DFT results

MACE-MPA-0+D3(BJ) (machine-learned potential) gives Mo2SSe3 (space group P-6m2) an average volume per atom of 20 Å³/atom.
LDA predicts that MgCd2ZnSe4 (space group P3m1) has an average volume per atom of 25 Å³/atom.
MACE-MPA-0 (machine-learned potential) predicts that O6ThTi2 (space group C2/m, #12) has an average volume per atom of 13 Å³/atom. Experimentally, it has a volume of 12.86 Å³/atom (diffraction).
PBE+D3(BJ) gives S3Sb2 (space group R-3m, #166) an average volume per atom of 24 Å³/atom. Measurements on S3Sb2 (Pnma) find a volume of 24.33 Å³/atom (225 K, diffraction).
PBE predicts that Ge3Si (space group P3m1) has an average volume per atom of 23 Å³/atom.
PBE predicts that SeSnTeZn (space group P3m1, #156) has an average volume per atom of 33 Å³/atom.
vdW-DF-cx gives InTe (space group C2/m, #12) an average volume per atom of 31 Å³/atom. As measured, InTe (Fm-3m) has a volume of 29.22 Å³/atom (diffraction).
MEAM (force field) predicts that CoCu (space group P2/m, #10) has an average volume per atom of 12 Å³/atom.
PET-OMAD-S (machine-learned potential) gives Ag2GaInTe4 (space group Fmm2, #42) (+3.6% [010] uniaxial strain) an average volume per atom of 32 Å³/atom.
MACE-MPA-0 (machine-learned potential) predicts that N2NbPTa2 (space group Pm, #6) has an average volume per atom of 14 Å³/atom.
PBE gives MoNbW (space group P3m1, #156) (pressurized to 2 GPa) an average volume per atom of 16 Å³/atom.
PBE gives BaCaO6Ti2 (space group P4/mmm, #123) (+1% [001] uniaxial strain) an average volume per atom of 12 Å³/atom.
PBEsol predicts that ThGe2 (space group I41/amd) (-2.25% biaxial strain in the (001) plane) has an average volume per atom of 22 Å³/atom.
PET-OMat-S (machine-learned potential) gives Al3As3Ga2P2 (space group Cm, #8) (+3.6% (001) biaxial strain) an average volume per atom of 23 Å³/atom.
MACE-MPA-0 (machine-learned potential) gives Al2O6SrZr (space group Imm2, #44) an average volume per atom of 11 Å³/atom.
r2SCAN predicts that Ni2O3Pb (space group Cmmm, #65) has an average volume per atom of 13 Å³/atom.
PET-OMat-S+D3(BJ) (machine-learned potential) gives SSeZr (space group P-3m1, #164) an average volume per atom of 23 Å³/atom.
rev-vdW-DF2 predicts that GeMgO2 (space group P4mm, #99) (pressurized to 3 GPa) has an average volume per atom of 13 Å³/atom.
PBE+D3(BJ) gives Mo3ReS8 (space group Pmm2, #25) (-1.5% [100] uniaxial strain) an average volume per atom of 17 Å³/atom.
PBEsol predicts that H2NNa (space group I-4, #82) (pressurized to 2 GPa) has an average volume per atom of 11 Å³/atom. In the lab, H2NNa (Fddd) at ambient pressure shows a volume of 11.79 Å³/atom (diffraction).
MACE-MPA-0 (machine-learned potential) gives CoPd (space group R-3m) (-0.5% uniaxial strain along [0001]) an average volume per atom of 13 Å³/atom.
r2SCAN gives Ge4S2SeTe (space group I-4m2, #119) an average volume per atom of 22 Å³/atom.
r2SCAN predicts that Ga2O6SiZn (space group P4/mmm, #123) has an average volume per atom of 10 Å³/atom.
PET-OMAD-S (machine-learned potential) gives PtNiSi2 (space group Pmn21) (-2.4% biaxial strain in the (010) plane) an average volume per atom of 13 Å³/atom.